DFT results

[r2SCAN] hexagonal Ti3Ru3Si2Ge in P-6: average volume per atom = 14.4 Å³ per atom
[HISS] trigonal Sc4Sb2BiP in P-3m1: average volume per atom = 24.0 Å³ per atom
[PBEsol] tetragonal NaBaCdAs in P4/nmm: average volume per atom = 28.8 Å³ per atom
[PET-OMAD-S (machine-learned potential)] Ge3Si4C3 in Cm, at 4 GPa: average volume per atom = 13.7 Å³ per atom
[HSE06+D3] triclinic C16H4Cl4N4 in P-1, at a pressure of 4 GPa: average volume per atom = 10.8 Å³ per atom [measured: C16H4Cl4N4 (P-1) at ambient pressure: volume = 12.89 Å³/atom (296 K, diffraction)]
[PBEsol] monoclinic ordered Hf1.5Zr0.5Ni2GaSb in C2, +1.2% [001] uniaxial strain: average volume per atom = 17.5 Å³ per atom
[HSE06] tetragonal SrPtCuGa2 in P4/nmm, (001) in-plane biaxial strain of +0.5%: average volume per atom = 19.7 Å³ per atom
[r2SCAN+D3(BJ)] trigonal Nb3S2Te4 in P3m1, at a pressure of 4.5 GPa: average volume per atom = 22.6 Å³ per atom
[LDA] rhombohedral Ru2RhNi2Ga5 in R-3m: average volume per atom = 12.6 Å³ per atom
[HSE06] orthorhombic NbCr2InB4 in Pmmm: average volume per atom = 10.1 Å³ per atom
[BEEF-vdW] tetragonal CdSc2Ni in P4/mmm: average volume per atom = 19.3 Å³ per atom
[rigid-ion Morse (force field)] rhombohedral ZnGeO3 (zinc metagermanate) in R32: average volume per atom = 9.6 Å³ per atom
[r2SCAN] CsLi3Ta4O12 in Im-3: average volume per atom = 11.6 Å³ per atom
[OFR2] RbMgCuTe2 in I-4m2, +2% uniaxial strain along [110]: average volume per atom = 29.0 Å³ per atom
[MACE-MPA-0 (machine-learned potential)] tetragonal V4FeZn in P4/mmm: average volume per atom = 13.4 Å³ per atom
[r2SCAN] trigonal Ba2NiAg3Si2 in P3m1, at a pressure of 4 GPa: average volume per atom = 22.4 Å³ per atom